First-principles data

Crystal; Symmetry; System; Theory; Remark; IP [eV]; experiment
SnGeSiN4; P21/m; (010) surface, 7.8 Å film; HSE06+D3(BJ); -; 6.3; -
orthorhombic Ta₃N₅; -; (001)-oriented surface, 5.2-Å-thick slab; PBE; -; 5.3; Ta3N5 (orthorhombic, Cmcm): ionisation energy 6.2 eV (nanostructure, UPS)
rutile SnO₂; -; (100)-oriented surface, 4.8-Å-thick slab; PBE; -; 8.0; SnO2 (rutile, P42/mnm): ionisation energy 8.5 eV
Zn₂Cd₃S₃Se₂; R3m; (11-20)-oriented surface, 4.1-Å-thick slab; PBEsol; -; 5.9; -
Pb₃S₂Se; P-3m1; (11-20)-oriented surface, 8.4-Å-thick slab; HSE06; -; 5.0; -
MoTeSe; C2/m; sheet, 2 layers; rev-vdW-DF2; -; 5.1; -
CdZnSe2; P3m1; (11-20) surface, 8.3 Å film; LDA; -; 6.1; -
Sn₂PbSe₃; P-3m1; (11-20)-oriented surface, 4.2-Å-thick slab; r²SCAN; -; 4.9; -
t-HfO₂; -; (100)-oriented surface, 16.0-Å-thick slab; PBE; -; 5.5; -
HfPtS2Se2; Pm; sheet, 1 layer; LDA; doubtful; 5.9; -
MoSSe; P3m1; isolated sheet, 1L; r2SCAN+D3(BJ); doubtful; 5.5; -
WSeTe; P-3m1; isolated sheet, 1L; PBE+rVV10L; doubtful; 5.3; -
alpha-quartz SiO₂; -; (0001)-oriented surface, 7.4-Å-thick slab; PBE; -; 8.4; SiO2 (amorphous): ionisation energy 9.4 eV
Al₂InBSb₄; R3m; (11-20)-oriented surface, 10.5-Å-thick slab; PBE; -; 4.5; -
PbSnSSe; R3m; (11-20) surface, 4.3 Å film; r2SCAN+rVV10; -; 4.9; -
TiHfO₄; Pc; (010)-oriented surface, 5.3-Å-thick slab; PBEsol; -; 8.0; -
SnGeC2; -; neutral C vacancy (next to 2 Ge and 1 Sn) in a sheet, 32-atom cell; HSE06@PBE; -; 4.6; -
Ga3PAsSb; P3m1; (11-20) surface, 4.1 Å film; PBEsol; -; 5.2; -
SnGe; Pmm2; (100) surface, 6.6 Å film, hydrogen-capped; PBEsol; -; 4.5; -
Al₂SeS; P6₃mc; isolated sheet, 2-layer-thick film; PBE+D3(BJ); doubtful; 5.8; -
Mo₂Te₃S; Cm; isolated sheet, 2-layer-thick film; LDA; doubtful; 5.4; -
MgSnS2; P4/mmm; (110) surface, 11.2 Å film; PBE; -; 3.5; -
In₃P₂As; P3m1; (11-20)-oriented surface, 6.4-Å-thick slab; B3LYP; -; 5.6; -
marcasite-type OsP₂; -; (010)-oriented surface, 8.8-Å-thick slab; PBEsol; -; 5.2; -
In3GaSb4; Cm; (010) surface, 9.2 Å film; vdW-DF-cx; -; 4.5; -
WAg₄O₄; I4/mmm; (110)-oriented surface, 9.9-Å-thick slab; HSE06@PBE; -; 5.1; -
CuAgS; Cmcm; (010)-oriented surface, 13.5-Å-thick slab; PBE; -; 4.8; -
HfSnO4; P21/c; (001) surface, 8.0 Å film; PBEsol; -; 6.6; -
AgCl; P63mc; (10-10) surface, 14.5 Å film; PBE; -; 6.4; AgCl (Fm-3m): ionisation energy 7.55 eV (UPS)
α-quartz GeO2; P3121; (0001) surface, 9.4 Å film; r²SCAN; -; 8.5; -
TaLaBa₂O₆; C2/m; (010)-oriented surface, 6.1-Å-thick slab; HSE06@PBE; -; 5.7; -
MoO3; -; Ta substituting for Mo in a sheet, 12.5% Ta; PBEsol; doubtful; 8.4; -